Computed values

Experiment gives V2O3 (R-3c) a volume of 9.91 Å³/atom (diffraction). Within MACE-MPA-0 (machine-learned potential), corundum divanadium trioxide (R-3c) (remark: doubtful: it relaxed to a cell whose proportions differ from the given one's by over 8%) is found to have a volume per atom of 10.7 A^3/atom.
When PtSe2 (P-3m1) is measured, the volume is 20.18 Å³/atom (diffraction). Within PBE+D3(BJ), 1T-platinum(IV) selenide (P-3m1) is found to have a volume per atom of 19.7 A^3/atom.